DFT results

Compound & Symmetry & Case & Theory & Remark & Result & measured \\
\hline
rock-salt ytterbium(II) telluride & - & (001) surface, film 15.6 angstroms in thickness & r2SCAN+D4 & doubtful: it includes the strain energy of another functional's geometry & surface energy 0.5 J/m2 & - \\
Ge2Sb4SeTe7 & Cm & sheet, 1 layer & r2SCAN & doubtful & electron affinity 4.2 eV & - \\
GaAlNAs & P3m1, No. 156 & - & PBE & - & lattice constant a 3.559 Å; lattice constant c 6.048 Å; density 4.647 g/cm³; mean distance to the nearest neighbour 2.108 Å; shortest distance between two atoms 1.994 Å & - \\
chromium silicon tritelluride & - & neutral Cr-on-Si antisite defect in a sheet, vs. pure elements, 30 atoms/cell & PET-OMat-S+D3(BJ) (machine-learned potential) & - & formation energy 1.3 eV & - \\
PtPdSe₄ & P2₁/c, No. 14 & (001) surface, film 5.9 angstroms in thickness & HSE06@PBE & - & calculated band gap 1.6 eV & - \\
TaNbAsP & Pc, No. 7 & - & PET-MAD-S 1.6 (machine-learned potential) & - & bulk modulus 165 GPa & - \\
GaAl₂As₃ & P3m1, No. 156 & (112̄0) surface, film 6.0 angstroms in thickness & PBEsol & - & electron affinity 5.1 eV & - \\
vacancy-ordered double perovskite rubidium hexachlorotitanate(IV) & - & Ga atom occupying a Ti lattice site, 1 of 4 replaced & PBE & doubtful & net spin moment of the cell 0.500 μB; largest spin moment on one atom 0.046 μB & - \\
SiGe & Imm2, No. 44 & - & SCAN & - & calculated band gap 0.4 eV & Si0.5Ge0.5 (alloy, amorphous): optical gap 1.43 eV (film, hydrogenated a-Si,Ge:H, about 50 at.% Ge, magnetron sputtered, Tauc plot) \\
cubic strontium titanium trioxide & - & vanadium atom occupying a Ti lattice site, 1 of 8 replaced & LDA+U & - & calculated widest gap near the Fermi level 1.336 eV; calculated gap between filled and empty levels 0.000 eV & undoped SrTiO3 (perovskite, Pm-3m): band gap 3.1 eV (indirect) \\
TaNbN & P4/nmm, No. 129 & (100) surface, film 7.8 angstroms in thickness & LDA & - & density of states within about 0.2 eV of the Fermi level 0.762 states/eV per atom & - \\
CaBi2 & Cmcm & (001) surface, 9.0 Å film & PBE & - & work function 3.6 eV & - \\
CaCd₂P₂ & P3̄m1, No. 164 & - & r2SCAN & - & volume 22 Å³/atom & volume 22.28 Å³/atom (diffraction) \\
MnP-type nickel monogermanide & - & (010) surface, film 3.5 angstroms in thickness & PBE & - & density of states within about 0.4 eV of the Fermi level 0.652 states/eV per atom & - \\
IrNiSi₂ & Pmn2₁, No. 31 & - & PBE & - & calculated band gap 0.0 eV & - \\
δ-gallium monoselenide & P6₃mc, No. 186 & sheet, layer count 3 & PBE+D3(BJ) & - & electron affinity 4.1 eV & GaSe (phase not stated): electron affinity 3.35 eV \\